Experiment gives Cl4 Cs2 Zn1 (Pnma) a refractive index of 1.59 (at 589 nm, middle principal value). GGA-PBEsol gives Cl4 Cs2 Zn1 in I4/mmm, no. 139 a minimum optical phonon frequency ω_min at the Γ point (imaginary modes negative) of 21.33 cm^-1, a mean electronic dielectric constant ε_∞ of 3.113, a directionally averaged long-wavelength refractive index of 1.764 and an extraordinary minus ordinary refractive index of -0.053.
MACE-MPA-0 (machine-learned potential) predicts that Mg1 N1 O1 Y1 in Pmc21, no. 26 has an E_f of -2.12 eV/atom.
EAM (force field) predicts that TaPt5 in C2/m (+1.5% biaxial strain in the (001) plane) has a minimum optical phonon frequency ω_min at the Γ point (imaginary modes negative) of 66.12 cm^-1.
r2SCAN+D4 predicts that Bi1 Ca4 I1 S1 Se1 in I-4m2, no. 119 (remark: doubtful) has a hole effective mass (harmonic mean over directions) of 0.454 m0.
In the lab, Ge1 Te1 (Fm-3m) shows a volume of 27.16 Å³/atom (diffraction). rVV10 gives Ge1 Te1 in I4/m, no. 87 a cell volume per atom of 35.3 Å³/atom.
HISS predicts that Co1 Ta5 in C2/m, no. 12 has a density of states within about 0.2 eV of the Fermi energy of 0.513 states/eV per atom.
MS0 gives Al1 N3 W1 in P21/m, no. 11 a CBM effective mass of 0.61 m0.
GGA-PBEsol gives C3 Ge1 Si4 in P-43m, no. 215 (+0.8% biaxial strain in the (001) plane) a minimum optical phonon frequency ω_min at the Γ point (imaginary modes negative) of 197.0 cm^-1.
r²SCAN gives PbGeAs2 in I-42d (remark: doubtful: so small a gap may close between the k-points) a calculated energy band gap of 0.05 eV.
r2SCAN+rVV10 predicts that Fr1 I2 K1 in R-3m, no. 166 has a CBM effective mass of 0.33 m0.
GGA-PBEsol predicts that Au1 Ba2 Br1 O2 in R-3m, no. 166 has a CBM effective mass of 0.63 m0.
SOGGA gives Hf1 N2 Zn1 in R-3m, no. 166 (remark: doubtful) a CBM effective mass of 0.47 m0.
PET-MAD-S 1.6 (machine-learned potential) predicts that CsHBrI in Pm has a cell volume per atom of 42.9 Å³/atom.
LDA gives ordered Sn0.5Si0.25Ge0.25Se2 in P-1, no. 2 an incompressibility of 38 GPa.
HSE predicts that InAlPSb in Pmm2 (at 1.5 GPa) has a calculated direct band gap of 0.936 eV.
GGA-PBEsol gives Ag2 Hg1 S3 Sn1 Te1 in Cm, no. 8 (remark: without LO-TO splitting) a top zone-centre optical mode of 321 cm^-1.